Simulation summary

| crystal | space group | system | functional | remark | volume [Å³ per atom] | measured |
|---|---|---|---|---|---|---|
| SrCaBr2 | R-3m | +3% uniaxial strain along [1-100] | r2SCAN | - | 41.0 | - |
| ZnMg6O7 | #166 | - | r2SCAN | - | 9.3 | - |
| bcc SF6 | Im-3m | at 2 GPa | PBEsol+D3(BJ) | - | 11.6 | SF6 (C2/m) at ambient pressure: volume = 12.64 Å³/atom (diffraction) |
| Hg2Mn2STe3 | #160 | - | r2SCAN | - | 31.2 | - |
| Li2Be2PBi | #99 | - | PBEsol | - | 15.8 | - |
| Sn3Ge3S3Te2Se | #8 | - | PBEsol | - | 24.4 | - |
| ZrNi2B2 | I4/mmm | - | rVV10 | - | 10.6 | - |
| Nb2Ge3 | #139 | - | r²SCAN+SOC | - | 16.4 | - |
| Al6AsP3Sb2 | #1 | - | PBEsol | - | 23.4 | - |
| CuTa | #129 | - | PBEsol | - | 14.8 | - |
| Zr3S5Te | #157 | - | r²SCAN+rVV10 | - | 24.9 | - |
| ordered Ta0.5Nb0.5N | #25 | - | r²SCAN+SOC | - | 10.8 | - |
| Mg2STe | R3m | +3% biaxial strain in the (0001) plane | r2SCAN | - | 28.8 | - |
| Nb2Ti | #65 | - | PBEsol | - | 17.1 | - |
| Ta2Ni3Ir | R-3m | - | LDA | - | 13.0 | - |
| ZnPtMg2 | #225 | - | SCAN+rVV10 | - | 15.4 | - |
| AgLuSr2F8 | #139 | - | HSE06 | - | 15.3 | - |
| Ti4AuInN2 | P-6m2 | - | PET-OMat-S (machine-learned potential) | - | 14.1 | - |
| Zn4CdS3Te2 | #160 | - | r²SCAN+rVV10+SOC | - | 23.9 | - |
| Sn2ZnPb3Te6 | #38 | - | HSE06 | - | 32.6 | - |
| InPd | #194 | - | PBEsol | - | 19.8 | - |
| BiZrLa | #129 | - | r2SCAN | - | 29.6 | - |
| TaHfNbC3 | #44 | - | HSE06 | - | 11.4 | - |
| Co3GeAl2 | P4/mmm | - | HSE12 | doubtful | 11.7 | - |
| ordered Ta0.5Nb0.5 | #227 | - | r2SCAN | - | 18.0 | - |
| K5AgO2Po | P4/mmm | - | PBEsol | - | 29.9 | - |
| RhFe3 | #221 | - | rSCAN | not the ground state | 12.8 | - |
| AlGaIn4P2As4 | #1 | - | r2SCAN | - | 25.5 | - |
| IrCs4O4 | #12 | - | r2SCAN | - | 24.8 | - |
| Ce3AlN | Pm-3m | - | MACE-MPA-0 (machine-learned potential) | - | 23.0 | - |
| PdPt2Fe | #123 | - | HSE06 | not the ground state | 14.6 | - |
| L12 TaRh3 | Pm-3m | -3.6% uniaxial strain along [110] | HSE06 | - | 14.0 | unstrained TaRh3 (Pm-3m): volume = 14.38 Å³/atom (diffraction) |